Simulation summary

HSEsol gives K2NbO3F (I4mm) a theoretical smallest direct gap of 3.926 eV. PBEsol gives CaTlO6Cl (P312) a formation energy of -0.52 eV per atom. PBEsol gives trigonal ZrCu2As2 (No. 164) (remark: without LO-TO splitting) a highest zone-center phonon frequency of 247 cm⁻¹. r2SCAN predicts that MoP (P63/mmc) (remark: without LO-TO splitting) has a highest zone-center phonon frequency of 458 cm⁻¹. When MoP (P-6m2) is measured, the highest zone-centre phonon is 409 cm⁻¹ (single crystal, Raman at room temperature). HSE06 gives L12 Ru3Nb (-2.4% isotropic strain within the (111) plane) a volume of 13.8 Å³ per atom. TM predicts that V2AlC MAX phase (P63/mmc) (-0.5% biaxial strain in the (11-20) plane) has a density of states within about 0.2 eV of the Fermi level of 0.547 states/eV per atom, an energy relative to the unstrained cell of 0.759 meV/atom and a mean in-plane stress, positive in tension of -1.694 GPa. r²SCAN+SOC predicts that KTlH2F4 (I422) has a theoretical band gap of 4.69 eV. r²SCAN+D3(BJ) predicts that tetragonal ordered BeSe0.25S0.75 (No. 107) has a mean electron effective mass of 0.51 electron masses. PET-MAD-S 1.6+D3(BJ) (machine-learned potential) gives SbSeS (Cm) a shear modulus (Hill average) of 12.92 GPa, a Young's modulus (Hill average) of 32.86 GPa, a highest zone-centre vibration of the computed cell of 361.1 cm⁻¹ and a Poisson's ratio (Hill average) of 0.272. LDA predicts that trigonal ordered Ga0.25Al0.75As0.5Sb0.5 (No. 156) has a volume of 25.3 Å³ per atom. PBEsol predicts that orthorhombic W3Ti2C5 (No. 38) has an elastic Debye temperature of 581.2 K. PBEsol gives trigonal Al3Cu4Ag (No. 156) a lowest optical phonon at the zone centre (negative if imaginary) of 38.55 cm⁻¹, a resistivity from phonons at 300 K (in the basal plane) of 13.28 μΩ cm, a resistivity from phonons at 300 K (along c) of 7.794 μΩ cm, an electron-phonon coupling constant λ of 0.318 and an electrons' mean free path at 300 K of 14.03 nm. r2SCAN gives rhombohedral B2PSb (No. 160) (+1% axial strain in the [0001] direction) an energy relative to the unstrained cell of 1.419 meV/atom and a uniaxial stress, positive in tension of 3.122 GPa. HISS gives orthorhombic PdK2F3Cl (No. 38) a mean electron effective mass of 1.55 electron masses. HSE06 gives In4PAs3 (C2/m) a density of states within about 0.4 eV of the Fermi level of 0.409 states/eV per atom, a shear modulus (Hill average) of 32.15 GPa, a Young's modulus (Hill average) of 84.38 GPa, a Poisson's ratio (Hill average) of 0.312, a longitudinal speed of sound in a polycrystal of 4.205 km/s and a transverse speed of sound in a polycrystal of 2.197 km/s. MACE-MPA-0 (machine-learned potential) predicts that hexagonal PbMnTi (No. 194) has a bulk modulus of 86 GPa.